1. Ti3Ni (space group P4/mmm): OFR2 ΔHf -0.2 eV/atom
2. K₂BaW₂O₈ (space group R3̄m): DFT (r2SCAN) ΔHf -2.6 eV/atom
3. MgY₂GeO₆ (space group R3̄): GW (G0W0@r2SCAN) calculated lowest direct bandgap 7.316 eV
4. ScGe₂TaO₈ (space group I4̄): B3LYP calculated lowest direct bandgap 5.582 eV
5. wurtzite CdS (space group P6₃mc), +2% uniaxial strain along [0001]: r2SCAN+D3(BJ)-ATM volume 25 Å3/atom [experiment: unstrained CdS (P63mc): volume 25.12 Å³/atom (diffraction)]
6. PbSn₂SSe₂ (space group P3̄m1): TM (remark: doubtful: the cell isn't fully relaxed) ΔHf -0.5 eV/atom
7. Rb₂MgSiSe₄ (space group I4̄2m): DD-RSH-CAM calculated lowest direct bandgap 4.649 eV
8. L12 MnPt₃ (space group Pm3̄m), -1% biaxial strain in the (111) plane: OFR2 volume 14 Å3/atom [experiment: unstrained MnPt3 (Pm-3m): volume 14.80 Å³/atom (diffraction)]
9. B19 TiAu (space group Pmma), -3% biaxial strain in the (100) plane, other dimensions held: EAM (force field) lowest zone-center optical phonon frequency (negative if imaginary) 57.68 cm⁻¹
10. Sb₂Al₃P₅ (space group I4̄m2), at 3 GPa: DFT-LDA lowest zone-center optical phonon frequency (negative if imaginary) -43.30 cm⁻¹
11. BaSn₂I₆ (space group R3̄m): optB88-vdW ΔHf -1.4 eV/atom
12. Sr₃Ca₃CoCu₂Al₃ (space group Cm): PET-OMat-S (machine-learned potential) (remark: without LO-TO splitting) highest optical phonon frequency at Γ 303 cm⁻¹
13. SrCd₂O₃ (space group Cmmm): BLYP (remark: without LO-TO splitting) highest optical phonon frequency at Γ 545 cm⁻¹
14. ZrSnPtS6 (space group P3m1), +2.25% shear strain between [11-20] and [1-100]: DD-RSH-CAM calculated lowest direct bandgap 2.040 eV
15. Sn₃SiS₈ (space group P4̄): DFT (PBEsol) Voigt–Reuss–Hill shear modulus 9.95 GPa, aggregate Young's modulus Y (VRH) 24.81 GPa, highest Γ-point phonon frequency of the simulation cell 528.9 cm⁻¹, enthalpy of mixing ΔH_mix from the I4̄2d end members SiS₂ and SnS₂ -6.517 meV/atom, VRH Poisson's ratio 0.246, isotropic aggregate VP 2.945 km/s
16. CdSc₂InN (space group P4/mmm): DFT (PBEsol) c33 133.8 GPa, c44 54.55 GPa, free-carrier plasma energy averaged over all directions 4.053 eV, free-carrier plasma energy in the ab plane 4.122 eV, ħω_p,c 3.911 eV, mean ρ0 × λ over crystal directions 16.64 10⁻¹⁶ Ω m²